Calculated properties

formula  space group  case  method  remark  result  experiment
rhombohedral N$_{3}$V$_{4}$  R$\bar{3}$m  -  DFT (PBEsol)  -  formation energy -1.2 eV atom⁻¹  -
Sr3RuFe2O9  P4/mmm  -  DFT (PBEsol)  -  average DOS within approximately ±0.4 eV of the Fermi level 0.414 states/eV per atom; DOS spin polarization near E$_{F}$ -14.82 %; largest atomic spin magnetic moment 2.859 μ_B  -
rhombohedral In$_{3}$S$_{6}$Sc  R$\bar{3}$  (10$\bar{1}$0) in-plane biaxial strain of -0.5%  DFT (PBEsol)  -  CBM effective mass 0.15 m_e  -
U3O8  Cmmm  started as Cmmm  optB86b-vdW+U  -  largest atomic spin magnetic moment 1.061 μ_B  -
P4N6O  Pnnm  -  DFT (r2SCAN)  -  average volume per atom 13 Å³/atom  -
monoclinic AgCdInMgS$_{4}$  Cm  +5.4% shear, axes [001] and [010]  LDA (VWN)  -  calculated electronic band gap 0.3 eV  -
trigonal F$_{6}$InMnV  P312  -  DFT (PBEsol)  -  average volume per atom 16 Å³/atom  -
orthorhombic Bi$_{2}$CsNaO$_{12}$Ti$_{4}$  Amm2  -1.5% biaxial strain parallel to (001), zero out-of-plane strain  DFT (PBEsol)  doubtful  hole effective mass (harmonic mean over directions) 1.454 m_e  -
tetragonal RuV$_{6}$W  P4/mmm  -  SevenNet-0 (machine-learned potential)  -  bulk modulus B$_{0}$ 229 GPa  -
tetragonal cesium hexachlorostannate (Cs$_{2}$SnCl$_{6}$)  I4/mmm  P4/mnc symmetry prior to optimization  DFT (r2SCAN)  -  average volume per atom 32 Å³/atom  Cs2SnCl6 (Fm-3m): volume = 30.97 Å³/atom (diffraction)
triclinic C$_{10}$H$_{8}$Br$_{2}$F$_{2}$N$_{2}$Pd  P$\bar{1}$  under an applied pressure of 0.5 GPa  hybrid DFT (HSE06)  -  calculated min. direct gap 3.692 eV  -
MnGeTe4  C2/m  -  hybrid DFT (HSE06)  -  average DOS within approximately ±0.2 eV of the Fermi level 0.452 states/eV per atom; DOS spin polarization near E$_{F}$ 28.23 %; largest atomic spin magnetic moment 3.979 μ_B  -
monoclinic Hf$_{2}$Te$_{6}$Ti  C2/m  (100) in-plane biaxial strain of +1%  HSE06+D3(BJ)  -  calculated electronic band gap 0.0 eV  -
trigonal Ag$_{3}$Pt$_{6}$Rh  P3m1  -  MACE-MPA-0 (machine-learned potential)  -  bulk modulus B$_{0}$ 176 GPa  -
tetragonal Ge$_{2}$MoZr$_{2}$  P4/mbm  (100) in-plane biaxial strain of +2%  vdW-DF3-opt1  doubtful: the k-mesh, or the interpolation on it, may be too coarse  average DOS within approximately ±0.2 eV of the Fermi level 0.336 states/eV per atom  -
orthorhombic AuKS$_{2}$  Cmcm  -  DFT (PBEsol)  -  calculated min. direct gap 1.194 eV  -
rhombohedral Cu$_{3}$NaSe$_{2}$  R$\bar{3}$m  -  DFT (r2SCAN)  -  D$_{calc}$ 5.776 g/cm3; ⟨d$_{NN}$⟩ 2.576 Å; lattice parameter a 4.066 Å; c-axis length 22.38 Å; mean Se-site bond distance (CN = 4) 2.549 Å  -
hexagonal Al$_{4}$MgSr  P6/mmm  -  DFT (PBEsol)  -  average DOS within approximately ±0.2 eV of the Fermi level 0.504 states/eV per atom; Hill shear modulus 25.18 GPa; E$_{Hill}$ 63.93 GPa; Poisson's ratio ν$_{H}$ in the Hill approximation 0.270; polycrystalline P-wave velocity 5.364 km/s; isotropic aggregate V$_{S}$ 3.013 km/s  -
rhombohedral In$_{4}$Ti$_{7}$  R$\bar{3}$m  -0.5% uniaxial deformation along [0001]  BEEF-vdW  doubtful  total magnetic moment per atom 0.1 μB/atom  -
Ba3Fe2PbO9  P-3m1  -  DFT (r2SCAN)  not the ground state  formation energy -2.1 eV atom⁻¹  -
trigonal BInN$_{2}$  P3m1  -  DFT (PBEsol)  -  lowest ω$_{opt}$(Γ) (< 0 if imaginary) 175.1 cm⁻¹  -
tetragonal Au$_{4}$Zr  I4/m  (001) in-plane biaxial strain of -1%  r²SCAN+SOC  -  average volume per atom 18 Å³/atom  -
Mg2ScSbO6  R3  -  LAK  -  formation energy -2.9 eV atom⁻¹  -
tetragonal AuInPd  I4mm  -2.25% [001] uniaxial strain, lateral dimensions fixed  DFT (PBEsol)  -  average DOS within approximately ±0.2 eV of the Fermi level 0.345 states/eV per atom; ⟨v$_{F}$⟩ 10.63 10⁵ m/s; strain energy 5.009 meV/atom; σ$_{uniaxial}$ (tensile > 0) -4.517 GPa  -
trigonal Pt$_{2}$Se$_{3}$Te$_{3}$Ti  P3m1  -  rev-vdW-DF2  -  average volume per atom 24 Å³/atom  -
tetragonal Cu$_{2}$Ga$_{4}$VZr  P4mm  -  WC  -  average DOS within approximately ±0.2 eV of the Fermi level 0.539 states/eV per atom  -
triclinic C$_{8}$H$_{8}$O$_{2}$Te$_{2}$  P$\bar{1}$  -  rVV10  -  formation energy -0.1 eV atom⁻¹  -
orthorhombic Ba$_{2}$Lu$_{2}$O$_{5}$  Ima2  -  MACE-MPA-0 (machine-learned potential)  -  bulk modulus B$_{0}$ 94 GPa  -
La3CoO  Pm-3m  -  DFT (r2SCAN)  -  D$_{calc}$ 6.528 g/cm3; ⟨d$_{NN}$⟩ 2.708 Å; lattice parameter a 5.001 Å; mean Co-site bond distance (CN = 12) 3.536 Å  -
Ti2CuAl  Pmmm  at 12 GPa  DFT-LDA  -  average DOS within approximately ±0.2 eV of the Fermi level 0.819 states/eV per atom  -
cubic Cu$_{6}$LuO$_{8}$  Fm$\bar{3}$m  -  DFT (r2SCAN)  -  bulk modulus B$_{0}$ 148 GPa  -
C4H16Cl6N2Pt  Immm  -  mBEEF  doubtful  CBM effective mass 1.71 m_e  -